MEAM (force field) run on α-titanium [P63/mmc, #194] finished: average volume per atom = 17.4 Å³/atom [measured: volume 17.64 Å³/atom (diffraction)]
PBEsol run on YCo3O6 [C2/m], Ir substituting for Co (site 1 of 2), 1 in 9 finished: substitution energy = 2.04 eV
HSE06 run on Sn3As2S6 [P-3], (10-11) surface, 13.2 Å film finished: EA = 3.31 eV
rev-vdW-DF2 run on rhombohedral Ta4Mo3 (11-20) surface [R3m, #160], 11.3 Å film finished: DOS near EF (about ±0.2 eV) = 0.845 states/eV per atom